Computed values

Within PBE, ZrSnHf$_{2}$Si$_{2}$O$_{12}$ (space group C2) is found to have a calculated energy band gap of 4.02 eV.
CdIn$_{2}$SiO$_{6}$ (space group P4/mmm) (at 16 GPa) was studied in MACE-MPA-0 (machine-learned potential), where its atomic volume equals 11.2 Å³ per atom.
Within PET-MAD-S 1.6 (machine-learned potential), ordered AlP$_{0.5}$Sb$_{0.5}$ (space group R3m) (-0.8% biaxial strain in the (0001) plane) (remark: without LO-TO splitting) is found to have a top zone-centre optical mode of 412 cm^-1.
cubic perovskite strontium tin oxide was studied in PBE, where its ΔE relative to Pnma equals 48.30 meV per atom.
brannerite-type cadmium metavanadate (space group C2/m) was studied in PET-OMat-S (machine-learned potential), where its atomic volume equals 12.5 Å³ per atom. Experiment gives it a volume of 12.01 Å³/atom (diffraction).
ordered W$_{0.5}$Mo$_{0.5}$O$_{3}$ (space group Pmc2$_{1}$) (+1.5% biaxial strain in the (001) plane, other dimensions held) was studied in vdW-DF-C09, where its m$_{e}$* equals 0.96 m_e.
Within PET-MAD-S 1.6 (machine-learned potential), ZrC (space group Fm-3m) (on the lattice of TaC) is found to have a Voigt–Reuss–Hill shear modulus of 217.9 GPa, an E$_{VRH}$ of 548.9 GPa, an elastic stiffness constant C$_{11}$ of 825.5 GPa, an elastic stiffness constant C$_{12}$ of 158.3 GPa and an elastic stiffness constant C$_{44}$ of 162.7 GPa. When unstrained ZrC (Fm-3m) is measured, the shear modulus is 162 GPa, the C11 is 470 GPa (roughly, at room temperature, from phonon dispersion curves), the C12 is 100 GPa (roughly, at room temperature, from phonon dispersion curves) and the C44 is 160 GPa (roughly, at room temperature, from phonon dispersion curves). When unstrained ZrC (cubic, Fm-3m) is measured, the Young's modulus is 407 GPa (293 K, polycrystal average from single-crystal data).
ordered Sn$_{0.5}$Ge$_{0.5}$O$_{2}$ (space group I4$_{1}$md) was studied in PBE, where its frequency of the lowest Γ-point optical mode (negative values denote imaginary frequencies) equals 122.7 cm^-1.